With DFT (LDA), we obtain for ordered Ga0.5Al0.5Te0.5S0.5 (space group P3m1) a formation energy of -0.6 eV/atom.
With DFT-PBEsol, we obtain for CrPt4 (space group I4/m) (remark: not the ground state) a lowest optical phonon at the zone centre (negative if imaginary) of 106.7 cm⁻¹.
Calculations on MnFe2Ni (space group P4/mmm) (at 2.5 GPa) with DFT-HSE06 yield a density of states within about 0.2 eV of the Fermi level of 0.349 states/eV per atom, a spin polarisation near the Fermi level of -45.86 % and a largest spin moment on one atom of 3.994 μB.
Calculations on SrCaCuGa (space group Amm2) (on the lattice of SrCaPdGa) with DFT-r2SCAN yield a resistivity at 300 K of 33 μΩ cm.
Calculations on Nb2PtAl3 (space group P63/mmc) with DFT-HSE06 yield a density of states within about 0.4 eV of the Fermi level of 0.303 states/eV per atom, a shear modulus (Hill average) of 112.8 GPa, a Young's modulus (Hill average) of 280.4 GPa, an elastic constant C11 of 320.8 GPa, an elastic constant C12 of 88.61 GPa and an elastic constant C13 of 117.3 GPa.
With r2SCAN+rVV10, we obtain for LaInO (space group P4/nmm) a formation energy of -2.3 eV/atom.
Calculations on Ta2TiCo9 (space group P-3m1) (+3% biaxial strain in the (0001) plane, other dimensions held) with DFT-PBEsol yield a density of states within about 0.4 eV of the Fermi level of 1.327 states/eV per atom, an energy relative to the unstrained cell of 38.12 meV/atom and a mean in-plane stress, positive in tension of 16.44 GPa.
With DFT-HSE06, we obtain for Rb2Na2ZrS3Se (space group P1) (lattice parameters set to Cs2Na2ZrS3Se values) a calculated smallest direct gap of 3.821 eV.
With PET-MAD-S 1.6 (machine-learned potential), we obtain for ordered Cd0.5Mg0.5Se0.25S0.75 (space group C2) a lowest optical phonon at the zone centre (negative if imaginary) of 64.11 cm⁻¹.
With DFT-r2SCAN, we obtain for TiAuZn2 (space group P4/mmm) a density of 10.03 g/cm³, a mean distance to the nearest neighbour of 2.772 Å, a lattice constant a of 3.921 Å, a lattice constant c of 4.044 Å and a mean distance from the Zn site to its 12 nearest neighbours of 2.802 Å.
Calculations on Ni2Si (space group P-62m) with DFT (LDA) (remark: doubtful: it includes the strain energy of another functional's geometry) yield a formation energy of -0.6 eV/atom. Measurements on Ni2Si (Pnma) find a formation enthalpy of -141 kJ/mol, or -0.486 eV/atom (thermochemical value of Oelsen and Samson-Himmelstjerna).
With DFT-HSE06, we obtain for CuAl (space group Pnma) a lowest optical phonon at the zone centre (negative if imaginary) of 55.56 cm⁻¹.
Calculations on ordered CaAs0.5P3.5 (space group P1) with DFT-r2SCAN (remark: without LO-TO splitting) yield a highest zone-center phonon of 476 cm-1.
Calculations on MnIr8 (space group I4/mmm) with MACE-MPA-0 (machine-learned potential) yield a volume of 14 Å³/atom.
With DFT-r2SCAN, we obtain for YVO4 (space group I4_1/amd) a lattice constant a of 7.129 Å, a lattice constant c of 6.284 Å, a density of 4.240 g/cm³, a mean distance to the nearest neighbour of 1.806 Å and a shortest distance from V to another atom of 1.706 Å. Experiment gives it a = 7.14 Å (H0_3 type) and a density of 4.22 g/cm³ (298 K).
Calculations on Ga5AlAs6 (space group P31m) with DFT-HSE06 yield a calculated band gap of 1.5 eV.